Computed values

Compound & Space group & System & Functional & Remark & Result & experiment \\
\hline
Sc5Te6 & C2/m & - & r2SCAN+rVV10 & - & γ (most stable face and termination) 0.51 J/m² & - \\
Ba17GaCr12S36 & P1 & (2-10) surface & r2SCAN & - & surface formation energy 0.6 J/m² & - \\
hexagonal O11 Sr1 Ta4 & P6$_{3}$22, #182 & - & r2SCAN & - & ΔE$_{f}$ -3.2 eV per atom & - \\
orthorhombic arsenic pentaselenide & Fdd2, #43 & - & r2SCAN & - & calculated density 3.88 g/cm3; E$_{compound}$ − E$_{competing}$ phases 30 meV atom⁻¹; cohesive energy per atom 2.70 eV per atom & As2Se5 (amorphous, glass): density = 4.53 g/cm³ \\
triclinic Bi2 O5 S1 & P1, #1 & - & r2SCAN+rVV10 & - & incompressibility 56 GPa & - \\
tetragonal Ag2 Al1 In1 Se4 & I-4, #82 & - & HSEsol & - & total magnetic moment per atom 0.0 μB/atom & - \\
NiPdSi2 & Pmc21 & - & r2SCAN & - & incompressibility 172 GPa & - \\
monoclinic potassium tetrafluoromanganate(III) & P2$_{1}$/c, #14 & - & HSE06 & - & calculated energy band gap 4.0 eV & - \\
LiScO2 & I41/amd & - & GW (G0W0 from r2SCAN) & - & calculated energy band gap 6.8 eV & - \\
orthorhombic Fe1 Li2 Pd3 & Cmmm, #65 & - & r2SCAN & - & total magnetic moment per atom 0.7 μB/atom & - \\
orthorhombic Ac1 C2 Co1 & Amm2, #38 & - & r2SCAN & - & calculated density 8.79 g/cm3; E$_{compound}$ − E$_{competing}$ phases 32 meV atom⁻¹; cohesive energy per atom 6.03 eV per atom; Fermi-level density of states 0.32 per eV per atom & - \\
chalcopyrite CdSiAs2 & I-42d & - & HSE06 & - & calculated min. direct gap 1.43 eV; calculated band gap with SOC 1.39 eV & band gap = 1.55 eV, band gap = 1.6 eV \\
monoclinic Lu2 Mo1 O6 & C2/c, #15 & gap: HSE06, wavelength: 589, thickness: 500 & r2SCAN with independent particles and HSE06's gap, at long wavelengths & - & index of refraction n(λ → ∞) at the independent-particle level 2.17; independent-particle birefringence Δn in the long-wavelength limit 0.111 & - \\
tetragonal magnesium antimonate(110) & P4$_{2}$/mnm, #136 & - & HSE06, as a correction to r2SCAN+U+rVV10 & - & ionisation potential at the HSE06 level 9.32 eV; electron affinity χ of the lowest-energy surface calculated with HSE06 6.05 eV & - \\
monoclinic Al3 Cd1 Cr4 Mg4 S16 & P2/m, #10 & - & HSE06 & the magnetic order is undecided & largest atomic magnetic moment 2.84 Bohr magnetons; μ$_{0M}$ 0.00 T; energy change from FM to the most stable non-FM ordering -2 meV per magnetic atom & - \\
BiBO3 & P21/c & (100) surface & r2SCAN & - & ionization energy 6.0 eV & - \\
orthorhombic B1 Ir2 Zn2 & Cmcm, #63 & - & r2SCAN & - & calculated density 13.81 g/cm3; E$_{compound}$ − E$_{competing}$ phases -10 meV atom⁻¹; cohesive energy per atom 5.01 eV per atom; Fermi-level density of states 0.24 per eV per atom & - \\
Cu2CdGeTe2Se2 & C2 & - & the study of doping limits (r2SCAN+rVV10, against HSE06's band edges) & - & n-type doping limit below the conduction band minimum 0.30 eV; p-type doping limit above the VBM -0.07 eV & - \\
orthorhombic Cu2 Mo1 O4 & Fddd, #70 & substitutional titanium impurity at the molybdenum site (Ti$_{Mo}$) & the study of a defect in HSE06 (with r2SCAN's lattice and size correction) & - & defect acceptor charge transition level (CTL) relative to E$_{V}$ from the HSE06 hybrid functional 0.85 eV; distance of the deepest charge transition level from the closer band edge, calculated with HSE06 1.22 eV & - \\
Ta4Fe4Si7 & I4/mmm & - & r2SCAN & - & G 132 GPa; elastic modulus 326 GPa & - \\
rhombohedral Al6 Ge5 & R-3c, #167 & - & r2SCAN & - & average volume per atom 20 Å³ per atom & - \\
monoclinic N3 Ti2 Zr2 & C2/m, #12 & neutral vacant nitrogen site (Vac$_{N}$) & r2SCAN & - & net moment change per monovacancy (ΔM$_{vac}$) 0.00 Bohr magnetons & - \\
monoclinic Ge2 In1 Li1 O6 & C2/c, #15 & - & r2SCAN & - & G 45 GPa; elastic modulus 117 GPa & - \\
Ti3Pt & Pm-3n & (211) surface & r2SCAN & - & electron work function 3.7 eV & - \\